First-principles data

r²SCAN+rVV10 predicts that CdC2H3PO3·H2O (Pmn2_1) has a me*[100] of 0.86 m_0, an electron effective mass along [001] of 1.1 m_0 and an electron effective mass along b of 36 m_0.
r²SCAN+U predicts that NaLiWF6 (C2/c) has a valence band effective density of states Nv at 300 K of 8.9e+20 per cm³ and a spacing between the uppermost valence band and the next one of like spin of 0.00 eV.
r2SCAN predicts that KLiGa2H8 (R-3) has a conduction-band effective mass of 0.68 m_0.
r²SCAN+rVV10 gives CsSbTe2 (P2_1/c) a principal EFG component Vzz at the Cs site of 2.99 ×10²¹ V/m², an EFG asymmetry parameter η at the Cs site of 0.43, an unsigned quadrupole coupling constant (QCC) of Cs of 0.248 MHz, a highest Cs NQR frequency of 0.052 MHz, a principal EFG component Vzz at the Sb site of -16.2 ×10²¹ V/m² and an EFG asymmetry parameter η at the Sb site of 0.77.
r2SCAN gives DyAl2Si2 (P-3m1) an average atomic basin volume of dysprosium from Bader analysis of 17.5 Å³, an average atomic basin volume of aluminum from Bader analysis of 8.2 Å³ and an average atomic basin volume of silicon from Bader analysis of 32.8 Å³.
r2SCAN predicts that Ca2NiIr3 (R-3m) has a mean atomic volume of 17.1 Å³/atom.
r2SCAN predicts that MgAl (I4_1/a) has a DOS at the Fermi level of 0.39 per eV per atom.
r2SCAN predicts that Sr2ZrSnO6 (P2_1/c) has an elastic constant C44 of 93.6 GPa, an elastic constant C55 of 87.8 GPa, an elastic constant C66 of 90.1 GPa, an elastic constant C15 of -0.6 GPa, an elastic constant C25 of 0.2 GPa and an elastic constant C35 of 0.4 GPa.
Measurements on Mn (I-43m) find a bulk modulus of 131 GPa (powder, X-ray diffraction in a diamond anvil cell to 42 GPa). r2SCAN gives manganese (Mn) (I-43m) a d ln M/d ln V of 0.82 and an inverse volume compressibility of 65.3 GPa.
r2SCAN gives Ba2PtSn6 (P-3m1) a DOS at the Fermi level of 0.38 per eV per atom.
r²SCAN+rVV10 gives Se2Br (C2/m) a minimum Se–Se interatomic distance of 2.44 Å and a shortest Se–Br distance of 2.73 Å.
r2SCAN predicts that HfRh4Zn3 (P4/mmm) has a DOS at the Fermi level of 0.33 per eV per atom.